DFT results

θ-tantalum(III) nitride by PBEsol -> crystal density 15.19 g/cm3, average nearest-neighbor distance 2.218 angstrom, lattice parameter a 2.926 angstrom, unit cell dimension c 2.873 angstrom, avg. NN distance at the Ta site (6 neighbors) 2.218 angstrom; vs experimental value: a = 2.936, c = 2.886 Å (WC type); TaN (phase not stated): density = 13800 kg/m³
Mo$_2$S$_3$Se$_5$W$_2$ [P3m1], (0001) plane strained biaxially by -3% by HSE06@PBE -> calculated E$_g$^dir 1.944 eV
Lu-Co-In compound Lu$_5$Co$_2$In$_4$ [Pbam] by PBE -> net magnetization 0.0 μ_B/atom
platinum monosilicide [P6$_3$/mmc] by r2SCAN -> cell volume per atom 16 A^3/atom; vs experimental value: PtSi (Pnma): volume = 14.95 Å³/atom (diffraction)
Au-Zn-Ga compound AuZn$_2$Ga$_2$ [Ccc2], (010) plane strained biaxially by -0.5% by PBE -> strain-induced change in total energy 0.459 meV per atom
Hf$_4$TaC$_5$ (hafnium tantalum carbide) [I4/mmm] by MACE-MPA-0 (machine-learned potential) (remark: without LO-TO splitting) -> highest Γ-point phonon frequency 639 1/cm
tungstia [Pm-3m], (110) plane strained biaxially by -0.75% by PBE (remark: doubtful) -> hole effective mass (harmonic mean over directions) 1.620 m0
NaLaZr$_2$O$_6$ (sodium lanthanum zirconium oxide) [Fm-3m] by AM05 -> E$_{form}$ -3.1 eV atom⁻¹
AgInV$_2$O$_6$ (silver indium vanadium oxide) [Cmcm] by PBE+U -> net magnetization 0.0 μ_B/atom
Na-Zn compound NaZn$_{13}$ [Fm-3c] by RPBE -> calculated E$_{gap}$ 0.0 eV
Mg$_3$N$_2$O$_8$ [P2$_1$/c] by SevenNet-0 (machine-learned potential) -> cell volume per atom 11 A^3/atom
TaNbC2 [P-6m2], -1.2% biaxial strain in the (11-20) plane by PBEsol -> density of states within about 0.2 eV of the Fermi energy 0.822 states/eV per atom, Fermi velocity averaged over the Fermi surface 3.338 10⁵ m/s
HfO$_9$Pb$_3$TiZr [P3m1], (0001) plane strained biaxially by +1% by PBEsol -> cell volume per atom 14 A^3/atom
BrCl$_2$CsPb perovskite [P4/mmm] by r2SCAN -> hole effective mass (harmonic mean over directions) 0.186 m0
Al$_3$B$_2$GaN$_6$ [P3m1] by r2SCAN (remark: doubtful: it includes the strain energy of another functional's geometry) -> E$_{form}$ -1.0 eV atom⁻¹
LaBiFe2O6 [R3], -3% biaxial strain in the (11-20) plane by PBE (remark: doubtful) -> electron effective mass 1.82 m0